PNO in Cc by DFT-r2SCAN => bulk modulus 59 GPa [experiment: PNO (alloy, I-42d): bulk modulus = 71 GPa (X-ray diffraction in a diamond anvil cell to 48 GPa)]
r-BN in R3m, pressure: 4.5 GPa by DFT-r2SCAN (remark: doubtful) => hole mass (harmonic mean over directions) 0.904 m_e
TaVAl6 in Cmmm by DFT-PBEsol => density of states within about 0.4 eV of the Fermi level 0.252 states/eV per atom
tantalum sulfide (TaS2) in R3m, pressure: 6 GPa by r²SCAN+D3(BJ) => bulk modulus 95 GPa